According to TPSSh, ordered Ga₀.₅In₀.₅As₀.₅P₀.₂₅Sb₀.₂₅ in No. 3 (remark: doubtful: the run may have ended in a false, metastable or unconverged electronic or spin state) has a calculated band gap of 0.2 eV.
According to GGA-PBEsol, Sc₂Cu₂Zn in No. 71 has a density of states within about 0.2 eV of the Fermi level of 0.831 states/eV per atom, a shear modulus (Hill average) of 33.15 GPa, a Young's modulus (Hill average) of 89.47 GPa, a Drude plasma energy (mean over directions) of 3.946 eV, a resistivity times mean free path, ρλ (mean over directions) of 11.52 10⁻¹⁶ Ω m² and a Poisson's ratio (Hill average) of 0.349.
At the EAM (force field) level, Au₅Ni in No. 123 shows a lowest optical phonon at the zone centre (negative if imaginary) of 43.65 cm⁻¹.
According to HISS, Ga₇PAs₆ in No. 160 has a calculated band gap of 1.9 eV.
At the r²SCAN+SOC level, In₃NPAs in No. 8 shows a calculated band gap of 0.0 eV.
According to DFT-LDA, ordered Ge₀.₂₅Sn₀.₇₅ in No. 122 has a lowest optical phonon at the zone centre (negative if imaginary) of 47.85 cm⁻¹.
According to r2SCAN meta-GGA, ordered Sr₀.₅Ca₀.₅MoO₄ in No. 82 has a mean electronic relative permittivity of 3.594, a long-wavelength refractive index (mean over directions) of 1.896 and a birefringence (extraordinary less ordinary index) of 0.002.
In the lab, unstrained AgAlO2 (P63/mmc) shows a volume of 11.09 Å³/atom (diffraction). At the r2SCAN meta-GGA level, α-AgAlO₂ (+0.8% biaxial strain parallel to (101̄0)) shows a volume of 11 Å³ per atom.
At the RS-DDH level, CsAlSe₂ in No. 40 (same cell size and shape as CsAlTe₂) shows a calculated smallest direct gap of 4.457 eV.
In the lab, LaNbO4 (monoclinic fergusonite, C2/c) shows a band gap of 4.35 eV (powder, UV-vis diffuse reflectance). According to r2SCAN meta-GGA, LaNbO4 in I41/a has a calculated band gap of 4.7 eV.
At the AM05 level, Ti4Ir in I4/m (remark: doubtful: it includes the strain energy of another functional's geometry) shows a formation energy of -0.4 eV per atom.
According to HSE06+D3(BJ), ordered W₀.₅Mo₀.₅S₁.₅Te₀.₅ in No. 156 has a volume of 18 Å³ per atom.
At the GGA-PBEsol level, Au3In in Pm-3m (remark: without LO-TO splitting) shows a highest zone-center phonon frequency of 139 cm⁻¹.
At the PET-OMat-S (machine-learned potential) level, MgBe₂Sb₂ in No. 164 shows a lowest optical phonon at the zone centre (negative if imaginary) of 40.42 cm⁻¹.
According to GGA-PBEsol, TaVIr6Al4 in I4/mmm (-1.2% uniaxial strain along [001]) has a lattice constant a of 4.089 Å, a lattice constant c of 19.69 Å, a density of 15.06 g/cm³, a mean distance to the nearest neighbour of 2.592 Å, a shortest distance from Al to its first shell of neighbours of 2.561 Å and a longest distance from Al to its first shell of neighbours of 2.575 Å.
At the r2SCAN meta-GGA level, BaCoNiP₂ in No. 119 shows a density of states within about 0.2 eV of the Fermi level of 0.576 states/eV per atom, a spin polarisation near the Fermi level of 13.40 % and a largest spin moment on one atom of 1.126 μB.
At the optB88-vdW level, MoRuHg in No. 107 shows a formation energy of 0.3 eV per atom.
According to HISS, ZnLaYAl in No. 216 has a density of states within about 0.2 eV of the Fermi level of 0.498 states/eV per atom, a mean Fermi velocity of 4.717 10⁵ m/s, a shear modulus (Hill average) of 41.60 GPa, a Young's modulus (Hill average) of 100.8 GPa, an elastic constant C11 of 91.05 GPa and an elastic constant C12 of 41.71 GPa.
According to r²SCAN+rVV10, Mn3MoS8 in R-3m has a density of 3.759 g/cm³, a mean distance to the nearest neighbour of 2.362 Å, a lattice constant a of 6.793 Å, a lattice constant c of 17.15 Å, a mean distance from Mn to its 6 nearest neighbours of 2.357 Å and a mean distance from Mo to its 6 nearest neighbours of 2.420 Å.
At the rVV10 level, LiSeO₃F in No. 12 (remark: doubtful) shows a hole mass (harmonic mean over directions) of 5.596 m_e.
According to HSE06 hybrid DFT, WNbFe in No. 74 has a calculated band gap of 0.0 eV.
At the r²SCAN+SOC level, Co₃Si in No. 221 shows a net magnetic moment of 1.1 μB per atom.
According to MACE-MPA-0 (machine-learned potential), Ni₂AuZn₃ in No. 123 (remark: doubtful: it relaxed to a cell whose proportions differ from the given one's by over 8%) has a volume of 13 Å³ per atom.
At the HSEsol+SOC level, Pb₃Ge₅ in No. 38 (under biaxial strain of +2.25% in the (010) plane, other dimensions fixed) shows a density of states within about 0.2 eV of the Fermi level of 0.097 states/eV per atom, an energy relative to the unstrained cell of 10.35 meV/atom and a mean in-plane stress, positive in tension of 2.459 GPa.
At the r²SCAN+D3(BJ) level, ordered Ta₀.₇₅Nb₀.₂₅S₂ in No. 166 (same cell size and shape as Ta₃NbSe₈) shows a calculated band gap of 0.0 eV.
According to PBEsol+D3, ordered MgSn₀.₅Si₀.₅P₂ in No. 82 has a hole mass (harmonic mean over directions) of 0.434 m_e.
According to HSE06 hybrid DFT, SrHfV₂O₈ in No. 12 (under uniaxial strain of +1.5% in the [001] direction) has a calculated smallest direct gap of 4.712 eV.
In experiments on MgTe (wurtzite, P63mc) at ambient pressure, the density is 3.85 g/cm³. At the r2SCAN meta-GGA level, MgTe in No. 160 (external pressure of 1 GPa) shows a lattice constant a of 4.534 Å, a lattice constant c of 33.26 Å, a density of 3.835 g/cm³, a mean distance to the nearest neighbour of 2.774 Å, a shortest distance from Te to its first shell of neighbours of 2.772 Å and a longest distance from Te to its first shell of neighbours of 2.777 Å.
At the GGA-PBEsol level, ordered AlP₀.₈₇₅As₀.₁₂₅ in No. 216 shows a formation energy of -0.6 eV per atom.
At the r2SCAN meta-GGA level, Mo₃Cu₂Al₃ in No. 156 (same cell size and shape as Ta₃Cu₂Al₃) shows a density of states within about 0.2 eV of the Fermi level of 0.675 states/eV per atom.
At the DFT-LDA level, L12 ZrRh₃ shows a density of states within about 0.2 eV of the Fermi level of 0.853 states/eV per atom and a mean Fermi velocity of 4.515 10⁵ m/s.
According to MACE-MPA-0 (machine-learned potential), YScGe2O7 in C2 (-0.8% biaxial strain in the (001) plane) has a lowest optical phonon at the zone centre (negative if imaginary) of 85.71 cm⁻¹.